First-principles data

[vdW-DF2] L12 uranium trialuminide (remark: in its own antiferromagnetic order): magnetic moment = 0.00 μ_B/atom
[GGA-PBE] skutterudite Ru4PrP12 (remark: 4f moments left out): magnetic moment = 0.00 μ_B/atom
[optB86b-vdW] ZnGdCsTe3 (Cmcm, No. 63) (remark: in its own antiferromagnetic order): magnetic moment = 0.00 μ_B/atom
[SCAN] C40 tantalum disilicide (P6_422, No. 181): magnetic moment = 0.00 μ_B/atom
[AM05] A15 trichromium silicide: magnetic moment = 0.00 μ_B/atom
[RPBE] PbFeO4B (Pnma, No. 62) (remark: in its own antiferromagnetic order): magnetic moment = 0.00 μ_B/atom
[r2SCAN+D4] HgCr2S4 (Fd-3m): magnetic moment = 0.86 μ_B/atom [experimental value: saturation moment per atom = 0.764 μB (spinel)]
[PBE+U] ilmenite NiTiO3 (R-3) (remark: in its own antiferromagnetic order): magnetic moment = 0.00 μ_B/atom [experimental value: saturation moment per atom = 0.446 μB (in a saturating field, 1.5 K, pulsed-field magnetisation)]
[PBE+D3] In2Eu3P4 (Pnnm, No. 58): magnetic moment = 2.32 μ_B/atom
[HSE] EuK2SiSe5 (P2_1/c, No. 14): magnetic moment = 0.78 μ_B/atom
[PBEsol+U] fluorite TbO2 (Fm-3m), 4f electrons in the valence (remark: in its own antiferromagnetic order): magnetic moment = 0.00 μ_B/atom
[B3LYP] A15 IrCr3: magnetic moment = 0.03 μ_B/atom